{"compound": "AgAlSiTe4", "space_group": "Pc", "method": "r2SCAN meta-GGA", "volume [Å³/atom]": 31.8}
{"compound": "ScAlTa2O8", "space_group": "Cm", "method": "r2SCAN meta-GGA", "formation energy [eV/atom]": -3.29}
{"compound": "Hg1 Pb1 Sr1", "space_group": "P63mc", "method": "r2SCAN meta-GGA", "formation energy [eV/atom]": -0.59}
{"compound": "RbMgSb", "space_group": "P4/nmm", "method": "r²SCAN+rVV10", "net magnetic moment [μB/atom]": 0.00}
{"compound": "Ca2 H6 Ir1", "space_group": "Fm-3m", "method": "DFT (PBEsol)", "lowest optical vibration at Γ [cm⁻¹]": 165, "highest vibration at Γ, without the longitudinal shift [cm⁻¹]": 1790, "frequency of H in step with its own copies [cm⁻¹]": 1133}
{"compound": "S2 Sb2 Te1", "space_group": "P21/c", "method": "r2SCAN meta-GGA", "electronic permittivity by r2SCAN": 10.95}
{"compound": "Co1 Zr2", "space_group": "I4/mcm", "experiment": "linear thermal expansion coefficient 10.3 10⁻⁶/K (303 to 573 K, high-temperature powder XRD)", "method": "PBEsol, quasi-harmonic to first order", "mean linear thermal expansion at 300 K by PBEsol [10⁻⁶/K]": 8.1, "mean linear thermal expansion from 300 to 1000 K by PBEsol [10⁻⁶/K]": 8.4, "mean Grüneisen parameter at 300 K by PBEsol": 1.28, "thermal pressure coefficient at 300 K by PBEsol [MPa/K]": 2.97}
{"compound": "Cl4 O1 Si4", "space_group": "P2/m", "method": "r²SCAN+D4", "density [g/cm³]": 1.99, "energy above competing phases [meV/atom]": 152}